ZrSi5N8 in I-4, tetragonal, under uniaxial strain of -1.6% in the [100] direction / HSE06@PBE / calculated Eg (direct): 4.465 eV
VAsO5 in P-1, triclinic, biaxially strained by +1% in the (001) plane / MACE-MPA-0+D3(BJ) (machine-learned potential) / volume: 16.1 Å³/atom; vs experimental value: unstrained VAsO5 (P21/c): volume 11.92 Å³/atom (298 K, diffraction)